DFT results

BaSnGeO5 (space group C2/c)
functional: r²SCAN
optical permittivity ε_opt: 3.60
ionic part of the relative permittivity: 8.08
refractive index n: 1.90
birefringence δ: 0.059
reflectance in the transparent region below the gap: 0.096
αel: 12.8 Å³ per formula unit

AlMgS₄Y (space group Imma)
functional: HSE
optical permittivity ε_opt: 5.10
refractive index n: 2.26
birefringence δ: 0.020
reflectance in the transparent region below the gap: 0.149
αel: 20.7 Å³ per formula unit

6H-A Ba₃NiO₉Sb₂
functional: r2SCAN+U and HSE06
optical permittivity ε_opt: 3.83
ionic part of the relative permittivity: 13.3
refractive index n: 1.96
birefringence δ: 0.032
reflectance in the transparent region below the gap: 0.105
αel: 24.8 Å³ per formula unit

germanium(IV) oxide (space group Ima2)
functional: HSE
optical permittivity ε_opt: 2.23
refractive index n: 1.49
birefringence δ: 0.040
reflectance in the transparent region below the gap: 0.039
αel: 4.00 Å³ per formula unit
lab value: GeO2 (P42/mnm): electronic permittivity 4.1 (in the basal plane); GeO2 (amorphous): refractive index 1.608 (at 589 nm, 293 K); GeO2 (hexagonal, P3121): size of the birefringence 0.04

β-trilithium vanadate
functional: r²SCAN
optical permittivity ε_opt: 3.06
ionic part of the relative permittivity: 3.45
refractive index n: 1.75
birefringence δ: 0.049
reflectance in the transparent region below the gap: 0.074
αel: 8.15 Å³ per formula unit

monoammine lithium borohydride (space group Pnma)
functional: r2SCAN and r2SCAN+rVV10
remark: has imaginary modes
optical permittivity ε_opt: 2.22
refractive index n: 1.49
birefringence δ: 0.038
reflectance in the transparent region below the gap: 0.039
αel: 6.01 Å³ per formula unit
highest polar LO phonon frequency: 3551 cm-1

dilithium naphthalenedicarboxylate (space group P2₁/c)
functional: r2SCAN and r2SCAN+rVV10
optical permittivity ε_opt: 3.18
ionic part of the relative permittivity: 1.19
refractive index n: 1.78
birefringence δ: 0.459
reflectance in the transparent region below the gap: 0.079
αel: 22.5 Å³ per formula unit

wurtzite-stannite Ag₂S₄SiZn
functional: r²SCAN
optical permittivity ε_opt: 5.81
ionic part of the relative permittivity: 2.67
refractive index n: 2.41
birefringence δ: 0.100
reflectance in the transparent region below the gap: 0.171
αel: 24.4 Å³ per formula unit

Zn3BeTe4 (space group I-42m)
functional: r2SCAN and r2SCAN+rVV10
optical permittivity ε_opt: 7.60
ionic part of the relative permittivity: 2.27
refractive index n: 2.76
birefringence δ: 0.010
reflectance in the transparent region below the gap: 0.219
αel: 34.9 Å³ per formula unit

F₆Fe₂Mn (space group P4₂/mnm)
functional: r2SCAN+U and HSE06
optical permittivity ε_opt: 2.36
ionic part of the relative permittivity: 4.75
refractive index n: 1.54
birefringence δ: 0.015
reflectance in the transparent region below the gap: 0.045
αel: 8.41 Å³ per formula unit

Ba4Lu6O13 (space group Iba2)
functional: r²SCAN
optical permittivity ε_opt: 3.89
ionic part of the relative permittivity: 13.2
refractive index n: 1.97
birefringence δ: 0.027
reflectance in the transparent region below the gap: 0.107
αel: 44.7 Å³ per formula unit

MoO₆Sc₂V (space group R3)
functional: HSE
optical permittivity ε_opt: 5.08
refractive index n: 2.25
birefringence δ: 0.029
reflectance in the transparent region below the gap: 0.148
αel: 15.7 Å³ per formula unit